First-principles data

Compound  Symmetry  System  Theory  Remark  Cell volume per atom [Å³/atom]  experiment
cubic Na4BrCl3  Pm-3m, cubic  -  SOGGA  -  22.8  -
orthorhombic Mg2CdZn2O5  Imm2, orthorhombic  -  PET-OMat-S (machine-learned potential)  -  13.2  -
tetragonal Ge3Si  P-4m2, tetragonal  at 4 GPa  GFN1-xTB (tight binding)  -  22.6  -
orthorhombic MoSSe  Pnma, orthorhombic  -  DFT-PBEsol  -  16.9  -
tetragonal AuPd2Zn  P4/mmm, tetragonal  -  HISS  doubtful: it relaxed to a cell whose proportions differ from the given one's by over 8%  15.3  -
cubic trinickel silicide  Pm-3m, cubic  +1% uniaxial strain along [110]  r²SCAN-L  -  10.6  -
trigonal Ti3S2Te4  P3m1, trigonal  at 4 GPa  r²SCAN+rVV10  -  22.6  -
monoclinic Na2NiZnO4  P2/m, monoclinic  -1.2% uniaxial strain along [100]  DFT-PBEsol  -  10.0  -
orthorhombic TiSi3C4  Amm2, orthorhombic  -1% biaxial strain in the (001) plane  DFT-r2SCAN  -  10.9  -
trigonal In4P3Sb  P3m1, trigonal  -  MACE-MPA-0 (machine-learned potential)  -  28.8  -
NiAs-type magnesium telluride  P6_3/mmc, hexagonal  +0.5% biaxial strain in the (0001) plane  DFT-r2SCAN  -  26.5  unstrained MgTe (P63mc): volume = 32.42 Å³/atom (diffraction)
tetragonal AgCuZnGeS4  I-4, tetragonal  -  DFT (LDA)  -  18.9  -